First-principles data

Compound  Space group  System  Theory  Remark  Result  expt.
rhombohedral nickel aluminum antimonide (Ni12Al6Sb)  R-3, No. 148  -  r2SCAN  -  theoretical density 7.36 g/cm^3; ΔE vs. competing phases 100 meV atom⁻¹; E_coh per atom 4.60 eV per atom; DOS at the Fermi level 0.53 per eV per atom  -
α-MoO3  Pnma, No. 62  -  r2SCAN+U  -  compression modulus 43 GPa  -
tetragonal WO3(001) surface  P4/ncc, No. 130  -  r2SCAN+U  may be polar  γ_surf 2.60 J m-2  -
orthorhombic MgGa3GeN5(011) surface  C2221, No. 20  -  r2SCAN  -  ionization potential (IP) 5.64 eV  -
2H-TaS2  -  -  r2SCAN+rVV10  -  theoretical density 6.96 g/cm^3; ΔE vs. competing phases -12 meV atom⁻¹; DOS at the Fermi level 0.56 per eV per atom  density 6.86 g/cm³ (hexagonal)
monoclinic mercury bismuth antimonide (HgBiSb)  C2/m, No. 12  -  r2SCAN+rVV10, from the Fermi surface  -  average plasma frequency 4.72 eV  -
tetragonal barium palladium sulfide (Ba5Pd4S)  P42/mmc, No. 131  (001) facet  PBEsol  -  γ_surf 0.29 J m-2  -
tetragonal vanadium oxide (V2O5)  I4/mmm, No. 139  -  HSE06  -  calculated band-gap energy 1.07 eV  V2O5 (orthorhombic Pmmn): optical gap 2.08 eV (powder, 300 K, UV-vis diffuse reflectance)